* AlB2N3 in Amm2: HSE06 computed smallest direct gap 3.837 eV
* trigonal ZrHf2O6 in No. 164: PBEsol computed smallest direct gap 3.642 eV
* trigonal AlGaPAs in No. 156, biaxial ε∥ = +0.5%, (0001) plane: HSE06@PBE computed smallest direct gap 1.893 eV
* CuAu-type In0.5Ga0.5As: r²SCAN (remark: doubtful: the gap is so narrow that the bands may be crossed or inverted) computed smallest direct gap 0.051 eV; vs measured: In0.5Ga0.5As (alloy, F-43m): band gap 0.75 eV
* defect chalcopyrite In2CdTe4: PBE0@PBE computed smallest direct gap 2.159 eV; vs measured: smallest direct gap 1.25 eV (293 K, unpolarized, optical absorption)
* WZ GaAs, biaxial ε∥ = -0.75%, (0001) plane: GW (G₀W₀@PBE) computed smallest direct gap 1.229 eV; vs measured: unstrained GaAs (F-43m): band gap 1.43 eV (bulk)
* orthorhombic SiCO4 in No. 20, at a pressure of 5 GPa: PBE computed smallest direct gap 6.591 eV
* rock-salt LiCl in Fm-3m: PBEsol computed smallest direct gap 6.298 eV; vs measured: band gap 9.4 eV